Relaxed structures from a DFT study of Be on Ge's site in GeO2 (P42/mnm)

They can include metastable forms and reference structures, such as a clean host or a free molecule. Learned potentials proposed many of the starting structures, and made any amorphous part.

A periodic cell (BeGe31O64, charge -2), relaxed in DD-RSH-CAM with forces of up to 0.17 eV/Å left:
96
Lattice="0 8.8233 -5.7402 8.8233 0 -5.7402 -8.8233 0 -5.7402" pbc="T T T"
O 0.853 7.975 -15.794
O -1.362 7.464 -14.356
O 1.351 5.763 -14.347
O 3.061 7.472 -14.347
O 0.845 3.574 -12.918
O -0.855 5.266 -12.916
Ge -2.208 6.617 -12.929
Ge 2.197 6.626 -12.92
O -3.559 7.969 -12.916
O 0.848 7.975 -12.922
O 5.248 7.978 -12.918
Be 0.017 0.025 -11.477
O -1.356 3.067 -11.482
Ge -0.01 4.406 -11.481
O -3.052 5.773 -11.482
O 1.35 5.769 -11.482
O -5.758 7.469 -11.482
O -1.36 7.465 -11.481
O 3.054 7.473 -11.482
Ge -4.419 8.815 -11.482
O -0.849 0.855 -10.056
Ge 2.188 2.19 -10.069
Ge 6.633 6.635 -10.073
Ge -2.145 2.146 -10.05
O -3.556 3.556 -10.048
O 0.845 3.574 -10.046
O 5.264 3.557 -10.041
O -5.269 5.269 -10.048
O -0.855 5.267 -10.047
O 3.556 5.266 -10.042
Ge -2.209 6.616 -10.034
Ge 2.197 6.626 -10.045
Ge -6.68 6.68 -10.049
O -3.559 7.97 -10.047
O 0.848 7.975 -10.042
O 5.248 7.978 -10.046
Ge -0.001 0 -8.69
O -3.061 1.352 -8.607
O 1.36 1.361 -8.614
O -5.769 3.056 -8.603
O -1.353 3.062 -8.607
O 3.054 3.056 -8.62
Ge -4.412 4.412 -8.626
Ge 0 4.413 -8.611
Ge 4.411 4.413 -8.599
O -3.056 5.769 -8.601
O 1.352 5.763 -8.617
O 5.768 5.769 -8.622
O -1.362 7.464 -8.608
O 3.061 7.471 -8.617
O -5.251 0.847 -7.178
O -0.85 0.849 -7.182
O 3.557 0.856 -7.176
Ge 6.678 2.146 -7.173
Ge -6.635 2.19 -7.153
Ge -2.199 2.199 -7.179
Ge 2.207 2.208 -7.188
O -3.56 3.557 -7.183
O 0.854 3.559 -7.176
O 5.267 3.557 -7.175
O -5.268 5.265 -7.183
O -0.847 5.25 -7.178
O 3.555 5.269 -7.175
Ge -2.19 6.635 -7.151
Ge 2.144 6.68 -7.174
O 0.854 7.975 -7.17
Ge -0.001 0.001 -5.741
Ge 4.418 0.01 -5.742
O -7.442 1.384 -5.741
O -3.056 1.351 -5.742
O 1.358 1.359 -5.741
O 5.758 1.356 -5.741
O -5.748 3.077 -5.742
O -1.352 3.056 -5.742
O 3.051 3.053 -5.742
Ge -4.413 4.412 -5.742
Ge 0.008 4.42 -5.742
Ge 4.411 4.413 -5.741
O -3.082 5.743 -5.742
O 1.355 5.759 -5.741
O -1.388 7.438 -5.742
O -5.251 0.847 -4.306
O -0.85 0.85 -4.301
O 3.557 0.856 -4.307
Ge -2.199 2.199 -4.305
Ge 2.207 2.209 -4.296
O 0.854 3.559 -4.307
O -0.847 5.25 -4.306
Ge -4.412 0.001 -2.871
Ge 4.411 0 -2.872
O -3.061 1.353 -2.877
O 1.36 1.362 -2.869
O -1.354 3.062 -2.877
Ge -0.001 4.412 -2.872
Ge -0.001 0 -2.792
O -0.85 0.856 -1.429

A periodic cell (BeGe31O64, charge -1, net moment 1 μB), relaxed in DD-RSH-CAM with forces of up to 0.31 eV/Å left:
96
Lattice="0 8.8233 -5.7402 8.8233 0 -5.7402 -8.8233 0 -5.7402" pbc="T T T"
O 0.883 7.946 -15.775
O -1.335 7.478 -14.367
O 0.846 3.572 -12.919
O -0.849 5.272 -12.922
Ge -2.203 6.617 -12.923
Ge 2.189 6.633 -12.92
O -3.553 7.97 -12.915
O 0.83 7.992 -12.926
O 5.25 7.978 -12.919
O 1.362 1.367 -11.477
O -1.36 3.068 -11.484
Ge -0.008 4.408 -11.483
Ge 4.4 4.422 -11.475
O -3.049 5.761 -11.483
O 1.348 5.774 -11.486
O -5.762 7.46 -11.466
O -1.357 7.467 -11.48
O 3.049 7.475 -11.486
O 7.452 7.454 -11.474
Ge -4.411 8.821 -11.479
Ge 0.004 8.819 -11.463
O -0.85 0.857 -10.061
Ge 2.183 2.2 -10.077
Ge 6.624 6.639 -10.079
Ge -2.16 2.161 -10.047
O -3.546 3.547 -10.047
O 0.845 3.573 -10.045
O 5.256 3.565 -10.038
O -5.235 5.235 -10.048
O -0.853 5.265 -10.046
O 3.549 5.272 -10.039
Ge -6.531 6.53 -10.048
Ge -2.205 6.611 -10.036
Ge 2.197 6.627 -10.043
O -3.562 7.965 -10.047
O 0.849 7.974 -10.039
O 5.249 7.978 -10.045
Ge -0.079 0.077 -8.615
O 1.346 1.335 -8.627
O -3.06 1.353 -8.602
O 3.041 3.045 -8.621
O -5.761 3.052 -8.6
O -1.354 3.061 -8.601
Ge -4.387 4.388 -8.604
Ge 0.001 4.415 -8.609
Ge 4.402 4.421 -8.604
O -7.463 5.764 -8.622
O -3.052 5.761 -8.599
O 1.35 5.766 -8.61
O 5.778 5.782 -8.622
O -5.765 7.462 -8.623
O -1.364 7.464 -8.609
O 3.058 7.472 -8.611
Ge 4.408 8.822 -8.609
Ge 0.002 8.821 -8.55
O -5.255 0.841 -7.172
O 3.552 0.849 -7.182
O -0.87 0.87 -7.154
Ge -6.638 2.184 -7.152
Ge -2.218 2.218 -7.171
Ge 2.206 2.202 -7.182
Ge 6.661 2.163 -7.178
O 5.273 3.55 -7.19
O -3.559 3.555 -7.168
O 0.853 3.552 -7.175
O -5.267 5.264 -7.187
O -0.841 5.254 -7.172
O 3.561 5.263 -7.171
Ge 2.128 6.696 -7.173
O 0.837 7.993 -7.169
Ge -2.183 6.638 -7.148
Be 8.727 0.161 -5.867
Ge 4.438 4.385 -5.762
Ge 4.417 0.008 -5.743
O -3.062 1.359 -5.735
O 1.356 1.357 -5.74
O 5.757 1.36 -5.744
O 3.062 3.05 -5.743
O -5.754 3.076 -5.744
O -1.359 3.061 -5.735
Ge 0.002 4.411 -5.739
O -3.081 5.749 -5.743
O 1.363 5.763 -5.726
O -5.261 0.843 -4.305
O -0.848 0.847 -4.297
O 3.559 0.853 -4.306
Ge -2.204 2.204 -4.302
Ge 2.213 2.205 -4.297
O 0.859 3.561 -4.307
O -0.844 5.258 -4.305
Ge -4.404 0.007 -2.874
O -3.063 1.356 -2.878
O 1.36 1.364 -2.871
O -1.357 3.064 -2.879
Ge -0.007 4.404 -2.874
O -0.859 0.868 -1.438

A periodic cell (BeGe31O64, charge -1, net moment 1 μB), relaxed in DD-RSH-CAM with forces of up to 0.32 eV/Å left:
96
Lattice="0 8.8233 -5.7402 8.8233 0 -5.7402 -8.8233 0 -5.7402" pbc="T T T"
O 0.832 7.961 -15.805
O -1.364 7.461 -14.352
O 3.056 7.477 -14.351
O 0.862 3.543 -12.903
O -0.843 5.256 -12.919
Ge -2.2 6.625 -12.92
Ge 2.196 6.629 -12.92
O -3.569 7.982 -12.919
O 0.85 7.98 -12.927
O 5.251 7.973 -12.919
O -1.342 3.058 -11.482
Ge -4.406 4.419 -11.482
Ge -0.009 4.413 -11.482
O -3.043 5.782 -11.482
O 1.352 5.764 -11.482
O -5.767 7.483 -11.482
O -1.353 7.472 -11.482
O 3.054 7.472 -11.482
Be 8.599 8.613 -11.478
Ge -4.412 8.816 -11.482
O -0.865 0.832 -10.067
Ge -2.151 2.146 -10.05
O 0.862 3.543 -10.06
O -3.544 3.567 -10.052
O -5.259 5.281 -10.052
Ge 6.625 6.627 -10.058
Ge -6.68 6.675 -10.05
Ge 2.261 2.263 -9.999
O 5.265 3.563 -10.041
O -0.843 5.256 -10.045
O 3.561 5.266 -10.042
Ge -2.2 6.625 -10.043
Ge 2.196 6.629 -10.044
O -3.569 7.982 -10.045
O 0.85 7.98 -10.037
O 5.251 7.973 -10.045
Ge 0.004 0.005 -8.694
Ge 4.405 0.001 -8.607
O -3.074 1.358 -8.603
O 1.377 1.38 -8.618
O 5.749 1.358 -8.621
O -5.745 3.08 -8.635
O -1.348 3.056 -8.611
O 3.078 3.08 -8.589
Ge -4.389 4.436 -8.633
Ge 0 4.407 -8.608
Ge 4.434 4.436 -8.591
O -7.467 5.751 -8.603
O -3.05 5.775 -8.61
O 1.357 5.751 -8.621
O 5.774 5.775 -8.614
O -1.364 7.461 -8.612
O 3.056 7.477 -8.614
O -5.282 0.864 -7.164
O -0.845 0.851 -7.187
O 3.556 0.856 -7.176
Ge 6.672 2.146 -7.174
Ge -2.196 2.197 -7.18
Ge 2.204 2.205 -7.168
Ge -6.562 2.263 -7.225
O -3.559 3.563 -7.182
O 0.854 3.558 -7.176
O 5.279 3.567 -7.171
O -5.262 5.266 -7.182
O -0.852 5.252 -7.179
O 3.565 5.28 -7.171
Ge -2.198 6.627 -7.165
Ge 2.144 6.675 -7.174
O 0.832 7.96 -7.159
Ge 0 0.002 -5.742
Ge 4.418 0.006 -5.742
O -7.459 1.367 -5.742
O -3.061 1.354 -5.742
O 1.355 1.357 -5.742
O 5.753 1.359 -5.742
O -5.752 3.072 -5.742
O -1.353 3.055 -5.742
O 3.052 3.054 -5.742
Ge -4.394 4.431 -5.742
Ge 0.005 4.42 -5.742
O -3.072 5.753 -5.742
O 1.357 5.755 -5.742
O -1.39 7.435 -5.741
O -5.282 0.864 -4.321
O -0.844 0.851 -4.297
O 3.556 0.856 -4.308
Ge -2.196 2.197 -4.304
Ge 2.204 2.205 -4.315
O 0.854 3.558 -4.308
O -0.852 5.252 -4.305
Ge 4.405 0.001 -2.876
O 1.378 1.38 -2.865
O -1.348 3.057 -2.873
Ge 0 4.407 -2.876
Ge 0.004 0.005 -2.789
O -0.865 0.834 -1.417

A periodic cell (BeGe31O64, net moment 2 μB), relaxed in DD-RSH-CAM:
96
Lattice="0 8.8233 -5.7402 8.8233 0 -5.7402 -8.8233 0 -5.7402" pbc="T T T"
O 0.927 7.948 -15.715
O -1.343 7.481 -14.379
O 0.845 3.567 -12.92
O -0.85 5.268 -12.923
Ge -2.2 6.614 -12.927
Ge 2.187 6.626 -12.919
O -3.558 7.964 -12.918
O 0.832 7.98 -12.924
O 5.243 7.972 -12.919
Be -0.122 0.807 -11.479
O 1.337 1.408 -11.481
O -1.346 3.048 -11.482
Ge -0.006 4.419 -11.482
Ge 4.394 4.421 -11.481
O -3.05 5.753 -11.482
O 1.343 5.77 -11.482
O -5.754 7.437 -11.481
O -1.361 7.465 -11.482
O 3.041 7.468 -11.482
Ge -4.411 8.815 -11.481
Ge 0.006 8.809 -11.482
Ge 4.413 8.821 -11.482
O -0.84 0.91 -10.062
Ge 2.204 2.217 -10.056
Ge 6.62 6.624 -10.091
Ge -2.205 2.19 -10.034
O -3.547 3.548 -10.036
O 5.25 3.546 -10.047
O 0.844 3.566 -10.043
O -5.234 5.229 -10.05
O -0.851 5.267 -10.041
O 3.544 5.258 -10.034
Ge -6.545 6.529 -10.044
Ge -2.201 6.613 -10.036
Ge 2.187 6.626 -10.043
O -3.559 7.964 -10.044
O 0.833 7.979 -10.037
O 5.242 7.972 -10.044
Ge -0.068 0.053 -8.618
O -3.064 1.346 -8.603
O 1.351 1.332 -8.632
O -5.767 3.045 -8.608
O 3.054 3.044 -8.614
O -1.369 3.063 -8.599
Ge -4.394 4.402 -8.595
Ge -0.005 4.4 -8.605
Ge 4.427 4.404 -8.627
O -7.458 5.744 -8.619
O 1.366 5.743 -8.604
O -3.046 5.769 -8.597
O 5.779 5.771 -8.626
O -5.765 7.455 -8.621
O -1.345 7.478 -8.586
O 3.058 7.455 -8.601
Ge -4.415 8.819 -8.612
Ge 4.408 8.818 -8.61
O -5.275 0.835 -7.17
O 3.549 0.844 -7.181
O -0.867 0.862 -7.167
Ge -6.618 2.215 -7.166
Ge -2.222 2.213 -7.171
Ge 2.206 2.192 -7.178
Ge 6.619 2.189 -7.188
O -3.574 3.546 -7.175
O 0.857 3.541 -7.173
O 5.275 3.55 -7.188
O -0.84 5.242 -7.178
O 3.588 5.231 -7.174
O -5.279 5.256 -7.187
Ge 2.275 6.531 -7.178
O 0.93 7.95 -7.249
Ge -2.202 6.623 -7.132
O 1.354 1.347 -5.741
O -3.07 1.353 -5.741
O 5.75 1.365 -5.742
O 3.07 3.044 -5.742
O -5.757 3.067 -5.741
O -1.368 3.056 -5.741
Ge -0.008 4.399 -5.741
Ge 4.451 4.37 -5.742
O -3.109 5.717 -5.741
O 1.365 5.76 -5.741
O -1.39 7.397 -5.742
O -5.276 0.834 -4.313
O 3.549 0.845 -4.302
O -0.866 0.861 -4.315
Ge -2.223 2.213 -4.312
Ge 2.208 2.192 -4.304
O 0.858 3.542 -4.309
O -0.839 5.243 -4.304
Ge -0.069 0.053 -2.866
O -3.065 1.348 -2.879
O 1.352 1.334 -2.851
O -1.369 3.063 -2.884
Ge -0.006 4.399 -2.877
O -0.841 0.91 -1.423
